Computed values

According to r2SCAN meta-GGA, Nb6C5 (P3112) has an atomic volume of 12 Å³ per atom. Measurements on Nb6C5 (C2/m) find a volume of 12.00 Å³/atom (diffraction).

At the r2SCAN+rVV10 level, Br4Cl4ThTi (C2) shows an atomic volume of 31 Å³ per atom.